formula	symmetry	system	functional	remark	mean atomic volume [Å³ per atom]	observed
W3TaS2Se6	P3m1	-	GFN1-xTB (tight binding)	-	18.2	-
TaNiSi2	I4/mmm	-	PET-OMat-S (machine-learned potential)	-	13.6	-
rock-salt VC	-	at 15 GPa	GFN1-xTB (tight binding)	-	8.3	VC (Fm-3m) at ambient pressure: volume = 9.14 Å³/atom (diffraction)
CsMn2P2	I4/mmm	-	DFT-LDA	doubtful: the run may have ended in a false, metastable or unconverged electronic or spin state	19.8	volume = 23.87 Å³/atom (diffraction)